Calculated properties

Au5Sb (gold antimonide) (R32) by DFT-PBEsol -> lattice parameter a 5.185 Å, density 16.89 g cm⁻³, shortest bond length from Sb to its first coordination sphere 2.923 Å, largest Sb–ligand distance in the first coordination shell 2.994 Å
NbTaCSi (R3m), pressurized to 5 GPa by DFT-r2SCAN -> lattice parameter a 3.143 Å, c-axis length 19.36 Å, density 9.447 g cm⁻³, mean NN distance 2.304 Å, shortest bond length from Nb to its first coordination sphere 2.177 Å, largest Nb–ligand distance in the first coordination shell 2.177 Å
GaB4N5 (R3m) by DFT-r2SCAN -> lattice parameter a 2.684 Å, c-axis length 33.28 Å, density 4.390 g cm⁻³, mean NN distance 1.569 Å
Li3Cu4NbO8 (lithium copper niobium oxide) (C2/m) by DFT-PBEsol -> lattice parameter a 10.84 Å, lattice parameter b 5.655 Å, c-axis length 5.830 Å, density 5.386 g cm⁻³, mean NN distance 1.986 Å, cell angle beta (conventional cell) 121.2 degrees
GeBi2Sb2Te7 (P-3m1) by rev-vdW-DF2 -> lattice parameter a 4.348 Å, c-axis length 23.78 Å, density 6.940 g cm⁻³, mean NN distance 3.055 Å, shortest bond length from Te to its first coordination sphere 3.010 Å, largest Te–ligand distance in the first coordination shell 3.267 Å
NiPt3Si4 (Pm), +2.4% biaxial strain in the (001) plane by DFT-PBE -> lattice parameter a 5.635 Å, lattice parameter b 3.657 Å, c-axis length 5.806 Å, density 10.50 g cm⁻³, mean NN distance 2.395 Å, shortest bond length from Ni to its first coordination sphere 2.370 Å
Ti3Hf2C2N3 (Imm2), -1% biaxial strain in the (001) plane by DFT-r2SCAN -> lattice parameter a 3.089 Å, lattice parameter b 4.371 Å, c-axis length 15.63 Å, density 8.916 g cm⁻³, mean NN distance 2.155 Å, shortest bond length from Hf to its first coordination sphere 2.186 Å
Mg-Sc-Ga compound MgSc2Ga2 (P4/mbm), +0.5% biaxial strain parallel to (001) by DFT-r2SCAN -> lattice parameter a 7.225 Å, c-axis length 3.823 Å, density 4.222 g cm⁻³, mean NN distance 2.706 Å, shortest bond length from Ga to its first coordination sphere 2.523 Å, largest Ga–ligand distance in the first coordination shell 2.904 Å [experimental value: unstrained MgSc2Ga2 (P4/mbm): a = 7.158, c = 3.917 Å (293 K, diffraction)]